DFT results

When Ru5IrTaTi (Pmm2) is calculated with SCAN, the D(E) averaged from about 0.2 eV below to about 0.2 eV above EF is 1.095 states/eV per atom.
We ran LDA on HfNi2As2 (I4/mmm) and found that its volume is 14.3 Å³/atom.
When Co3Mn (P4/mmm) is calculated with MGGAC, the magnetic moment is 2.12 Bohr magnetons per atom. In the lab, Co0.75Mn0.25 (alloy, Fm-3m) shows a saturation moment per atom of 0.5 μB (magnetisation).
When SrTlAlSe4 (P4/nbm) is calculated with MACE-MPA-0 (machine-learned potential), the elastic constant C44 is 10.56 GPa, the VRH Poisson's ratio is 0.284, the polycrystalline longitudinal elastic wave velocity vl is 3.099 km s⁻¹, the aggregate shear-wave velocity VS is 1.701 km s⁻¹ and the elastic Debye temperature θD is 180.5 K.
We ran PBEsol on Ti5TaSiC3 (P3m1) and found that its formation energy is -0.57 eV/atom.
When Hf3Sc2YN6 (C2/m) is calculated with PBEsol, the volume is 11.7 Å³/atom.
We ran r2SCAN on Sn2Sc2Ba2O (I4/mmm) (on the lattice of Ba2Y2Sn2O) and found that its theoretical band gap is 0.00 eV.
When Ti3TaP2 (I4mm) is calculated with PET-OMat-S (machine-learned potential), the minimum optical phonon frequency ω_min at the Γ point (imaginary modes negative) is 114.2 cm-1.
When SrInAlS4 (P4/nbm) is calculated with r2SCAN+D3(BJ)-ATM, the volume is 25.1 Å³/atom.
We ran r2SCAN on Pb2Fe2Ca2C (C2/m) (-4.5% biaxial strain in the (001) plane, other dimensions held) and found that its theoretical band gap is 0.00 eV.
When BiLuMg2O6 (R3) is calculated with PBEsol, the arithmetic mean of the Voigt and Reuss shear moduli is 73.72 GPa, the Hill-averaged Young's modulus is 187.1 GPa, the elastic constant C11 is 247.2 GPa, the elastic constant C12 is 105.2 GPa and the elastic constant C13 is 80.64 GPa.
We ran SOGGA on Pt3MoS8 (C2/m) (remark: doubtful: it includes the strain energy of another functional's geometry) and found that its formation energy is -0.39 eV/atom.
We ran rMS-RPBEl on NiSi2P3 (Imm2) (-3% uniaxial strain along [001]) and found that its D(E) averaged from about 0.2 eV below to about 0.2 eV above EF is 0.262 states/eV per atom.
We ran r2SCAN on Pb4Ni3Pt2 (P3m1) (-0.75% biaxial strain in the (0001) plane) and found that its volume is 18.8 Å³/atom.
When C6H12O2 (P-1) is calculated with PET-OMAD-S+D3(BJ) (machine-learned potential), the volume is 8.1 Å³/atom. Experiment gives C6H12O2 (P-1) a volume of 8.85 Å³/atom (150 K, diffraction).
We ran WC on orthorhombic Sr2Ge (on the lattice of Sr2Si) and found that its hole effective mass mh* harmonically averaged over directions is 0.191 m0.